Task: estimate the r2SCAN result for Ti3Co2Au3 (space group P-62m) (at 8 GPa).
Answer: volume per atom 14.3 Å³/atom

Q: What does SevenNet-0 (machine-learned potential) give for FeCo2Ga (space group Fm-3m) (at 3 GPa)?
A: The volume per atom is 11.5 Å³/atom.
In the lab, FeCo2Ga (Fm-3m) at ambient pressure shows a volume of 11.80 Å³/atom (diffraction).

Q: What does HSE06 give for ordered Mg0.5Cd0.5Se (space group Amm2) (+1% biaxial strain in the (100) plane)?
A: The volume per atom is 29.6 Å³/atom.

Q: What does HSE06 give for RbAgSiBr6 (space group P312)?
A: The volume per atom is 35.6 Å³/atom.

Q: What does r2SCAN give for ordered InZrSe1.5S1.5 (space group Pm) (+3% biaxial strain in the (001) plane)?
A: The volume per atom is 26.1 Å³/atom.

Q: What does MS2 give for Sc3BiN (space group Pm-3m)?
A: The volume per atom is 18.2 Å³/atom.

Task: estimate the EAM (force field) result for Pd8Ni3Pt (space group P1) (-0.8% uniaxial strain along [100]).
Answer: volume per atom 14.0 Å³/atom

Task: estimate the r2SCAN+rVV10 result for Pb5GeO8 (space group P-1) (+1% biaxial strain in the (001) plane).
Answer: volume per atom 16.1 Å³/atom

Task: estimate the r2SCAN result for Hf3Zr3PdSb2 (space group P-62m).
Answer: volume per atom 21.5 Å³/atom

Task: estimate the HSE06 result for scheelite-type SrMoO4 (space group I41/a).
Answer: volume per atom 14.8 Å³/atom
In experiments on it, the volume is 14.59 Å³/atom (diffraction).

Q: What does PBEsol give for Ti2Fe2Ir2SnAl (space group P-4m2) (-3% uniaxial strain along [110])?
A: The volume per atom is 13.7 Å³/atom.

Task: estimate the PBEsol result for Cd2SnGeP4 (space group P1).
Answer: volume per atom 23.7 Å³/atom

Q: What does PBEsol give for Bi8Te3 (space group R-3m) (-1% biaxial strain in the (0001) plane)?
A: The volume per atom is 33.7 Å³/atom.

Task: estimate the PET-OMat-S (machine-learned potential) result for Ti2MnPt2CoAl2 (space group C222) (C222 order).
Answer: volume per atom 13.9 Å³/atom

Task: estimate the PET-OMat-S (machine-learned potential) result for B2 VRu (space group Pm-3m).
Answer: volume per atom 13.6 Å³/atom
In experiments on VRu (Pm-3m), the volume is 13.37 Å³/atom (diffraction).

Task: estimate the HSE06 result for V6MnCo (space group Cmmm).
Answer: volume per atom 12.0 Å³/atom